{"formula": "B2 IrAl", "sg": "Pm-3m", "case": "at 6 GPa", "xc": "r2SCAN", "density of states within about 0.2 eV of the Fermi level [states/eV per atom]": 0.217, "mean Fermi velocity [10⁵ m/s]": 5.242, "melting point [K]": 2956, "measured": "IrAl (Pm-3m) at ambient pressure: melting point 2393 K (phase-diagram study by thermal analysis)"}
{"formula": "2H-WSe2", "sg": "P63/mmc", "case": "+2% uniaxial strain along [11-20]", "xc": "PBE+D3(BJ)", "lowest optical phonon at the zone centre (negative if imaginary) [cm⁻¹]": 25.28}
{"formula": "AlB2N3", "sg": "P63mc", "xc": "LDA", "lattice constant a [Å]": 2.724, "lattice constant c [Å]": 13.54, "density [g/cm³]": 3.457, "mean distance to the nearest neighbour [Å]": 1.588, "shortest distance from B to its first shell of neighbours [Å]": 1.511, "longest distance from B to its first shell of neighbours [Å]": 1.660}
{"formula": "InGaPSb", "sg": "Pmm2", "xc": "CHGNet 0.3.0 (machine-learned potential)", "remark": "doubtful: it relaxed to a cell whose proportions differ from the given one's by over 8%; without LO-TO splitting", "top optical phonon [cm-1]": 213}
{"formula": "KLaRuO4", "sg": "I4mm", "case": "+4.5% biaxial strain in the (001) plane", "xc": "r2SCAN", "volume [Å³/atom]": 14.4}
{"formula": "ordered Ga0.5Al0.5N", "sg": "P3m1", "xc": "MS2", "volume [Å³/atom]": 11.2}
{"formula": "GeSiO4", "sg": "Cmmm", "case": "-2% uniaxial strain along [001]", "xc": "rigid-ion Morse (force field)", "lowest optical phonon at the zone centre (negative if imaginary) [cm⁻¹]": 237.5}
{"formula": "D022 VNi3", "sg": "I4/mmm", "case": "under 1.5 GPa pressure", "xc": "LDA", "density of states within about 0.2 eV of the Fermi level [states/eV per atom]": 0.640, "mean Fermi velocity [10⁵ m/s]": 2.824}
{"formula": "Hf4SSe6Te", "sg": "Pm", "case": "+2.4% biaxial strain in the (001) plane", "xc": "PBE+D3(BJ)", "energy relative to the unstrained cell [meV/atom]": 10.23, "mean in-plane stress, positive in tension [GPa]": 2.681}
{"formula": "cubic NaWO3", "xc": "PBE+U", "remark": "doubtful", "density of states within about 0.2 eV of the Fermi level [states/eV per atom]": 0.203}
{"formula": "Ba3NSb", "sg": "Pm-3m", "case": "at the lattice parameters of Sr3NSb", "xc": "LDA", "lowest optical phonon at the zone centre (negative if imaginary) [cm⁻¹]": -374.5}
{"formula": "ordered Hg0.625Zn0.375S0.5Se0.5", "sg": "Cm", "xc": "PET-MAD-S 1.6 (machine-learned potential)", "bulk modulus [GPa]": 55}